monoclinic Fe7Al3(510) (space group C2/m)
functional: r2SCAN meta-GGA
r2SCAN-calculated hydrogen adsorption energy ΔE_H: -0.94 eV
r2SCAN-calculated sulfur adsorption energy ΔE_S: -2.20 eV
E_ads(H) − E_ads(S) (r2SCAN): 1.27 eV

hexagonal V5P3N (space group P6_3/mcm)
functional: r2SCAN meta-GGA
largest site-resolved magnetic moment: 0.50 Bohr magnetons
saturation magnetisation μ_0M_s: 0.00 T
Fermi-level spin polarization magnitude: 0.00 %
E(lowest non-FM order) − E(FM): -4 meV per magnetic atom

zinc-blende InSb (space group F-43m), P_i center
functional: a hydrogen-like model (on r²SCAN's band mass)
remark: a hydrogen-like estimate
donor ionization energy: 0.00 eV
deepest defect transition level, from the nearer of the VBM and CBM: 0.00 eV

orthorhombic ordered Sc0.25Al0.75N (space group Amm2), start: r²SCAN, carriers: electrons
functional: G0W0 from r²SCAN, with spin-orbit coupling where it matters, at 300 K
n-type DOS effective mass m_d* at the G₀W₀ level: 0.65 m₀

tetragonal Na2InAlTe4(101) (space group I-4)
functional: r²SCAN+rVV10
γ_surf: 0.36 J/m²

triclinic La12In20O47Te (space group P1)
functional: DD-r²SCANH with spin-orbit coupling
calculated bandgap energy: 2.99 eV

rhombohedral YAgS2 (space group R3m)
functional: HSE06 hybrid DFT
calculated smallest direct gap: 3.36 eV
calculated band gap including spin-orbit coupling: 2.58 eV

tetragonal CuHg2AlTe4 (space group I-4), temperature: 300, doping: 20
functional: scattering in proportion to the density of states in r²SCAN with spin-orbit coupling
p-type Seebeck coefficient S (10²⁰ cm⁻³, 300 K, DOS-proportional scattering): 58 μV K⁻¹

Ni2HfGa (space group Fm-3m)
functional: r²SCAN+rVV10
shear elastic modulus: 41 GPa
modulus of elasticity in tension: 116 GPa

monoclinic CaAgZn (space group C2/m)
functional: r²SCAN+rVV10
cell volume per atom: 21.4 Å³ per atom

hexagonal InHf3N2 (space group P6_3/mmc)
functional: DFT (PBEsol)
volumetric mass density: 12.77 g/cm^3
energy relative to competing phases: 28 meV atom⁻¹
DOS at E_F: 0.45 per eV per atom

trigonal ZrAl4C4 (space group P-3m1), Cu_i center
functional: r2SCAN meta-GGA
Cu–host binding energy for a single guest atom: -1.63 eV
partial atomic volume of a single added Cu atom: 7.6 Å^3
net cell magnetic moment change ΔM for one added Cu atom: 0.00 Bohr magnetons

monoclinic Lu2WO6 (space group P2/c)
functional: DD-r²SCANH with spin-orbit coupling
excess of the smallest direct bandgap over the fundamental bandgap at the DD-r2SCANH level: 0.00 eV

monoclinic ZnRuO4 (space group P2_1/c)
functional: r2SCAN meta-GGA
net magnetic moment μ: 0.00 μB/atom

wurtz-stannite Cu2CdSnSe4
functional: HSE06 hybrid DFT
calculated smallest direct gap: 0.66 eV
calculated band gap including spin-orbit coupling: 0.59 eV
experimental value: Cu2CdSnSe4 (I-42m): band gap 0.96 eV; Cu2CdSnSe4 (stannite, I-42m): band gap 0.94 eV (direct)

CsI3 (space group Pnma), (101) surface
functional: r²SCAN+rVV10
γ_surf: 0.19 J/m²